Calculated properties

## alpha-Cr2O3
HSE06 results
mean atomic volume: 9.6 Å³/atom
experiment: volume = 9.65 Å³/atom (diffraction)